Simulation summary

Within PET-MAD-S 1.6 (machine-learned potential), ordered Ge0.5Si0.5O2 (space group No. 82) (lattice parameters set to SnSiO4 values) (remark: without LO-TO splitting) is found to have a highest optical phonon frequency at Γ of 1046 1/cm.
A sheet of Mo3WS8 (+1.6% biaxial strain in its plane) was studied in LDA, where its VBM depth below vacuum equals 6.09 eV.
Within PBE, TiNbAl2 (space group No. 166) is found to have a resistivity–mean free path product in the basal plane of 10.29 10⁻¹⁶ Ω m² and a ρ_0 × λ (∥ c) of 11.18 10⁻¹⁶ Ω m².
CuFeMo2O8 (space group C2/c) was studied in r²SCAN, where its largest local magnetic moment (spin contribution) equals 4.070 μ_B.
Within r²SCAN, KBiHf2O6 (space group No. 38) (space group Cm before optimization) (remark: doubtful: it includes the strain energy of another functional's geometry) is found to have a ΔE_f of -2.97 eV/atom.
Within PET-OMat-S+D3(BJ) (machine-learned potential), Ga3Al3PAs5 (space group No. 156) is found to have a lowest zone-center optical phonon frequency (negative if imaginary) of 38.83 1/cm.
Within HSE06@PBE, YAlSe3 (space group R-3c) is found to have a calculated E_g^dir of 1.546 eV.
Within PBE, SrZnOTe (space group Cmcm) is found to have an a-axis length of 4.151 angstrom, a lattice parameter b of 14.27 angstrom, a lattice constant c of 6.080 angstrom, a mass density of 5.469 g/cm^3 and a nearest-neighbor distance averaged over all atoms of 2.360 angstrom.
Within r²SCAN, TaFePb2Si2 (space group C2/m) is found to have a calculated energy gap of 0.00 eV.
As measured, SrO (NaCl structure, Fm-3m) at ambient pressure has a smallest direct gap of 5.79 eV (2 K, at X). rock-salt SrO (under 6 GPa) was studied in r²SCAN, where its calculated E_g^dir equals 3.772 eV.
In the lab, Si3N4 (P63/m) shows a formation enthalpy of -828 kJ/mol (powder, 298.15 K, fluorine combustion calorimetry). Within SevenNet-0+D3(BJ) (machine-learned potential), beta-Si3N4 is found to have a ΔE_f of -1.27 eV/atom.
Within PBEsol, Sr2MnCoO6 (space group P4/mmm) (-3% uniaxial strain along [110], other dimensions held) is found to have a nearest-neighbor distance averaged over all atoms of 2.013 angstrom, a shortest Co nearest-neighbour distance of 1.851 angstrom and a longest Co–X distance (X = first-shell neighbor) of 1.925 angstrom.
Within PBE, HfMoN2 (space group No. 187) ((11-20) plane strained biaxially by +1.2%) is found to have an a-axis length of 3.003 angstrom, a lattice constant c of 11.62 angstrom, a mass density of 11.19 g/cm^3, a nearest-neighbor distance averaged over all atoms of 2.246 angstrom, a shortest Hf nearest-neighbour distance of 2.274 angstrom and a longest Hf–X distance (X = first-shell neighbor) of 2.287 angstrom.
ordered InP0.5As0.5 (space group No. 160) was studied in PBE+D3(BJ) (remark: without LO-TO splitting), where its highest optical phonon frequency at Γ equals 304 1/cm.
Nb2Ti2Se5Te3 (space group No. 6) was studied in PBE+D3(BJ), where its average volume per atom equals 22.8 Å³ per atom.
Within r2SCAN+D3(BJ), ordered MoS0.25Se1.75 (space group No. 156) ((0001) plane strained biaxially by -1%) (remark: doubtful) is found to have an electron effective mass of 0.62 m₀.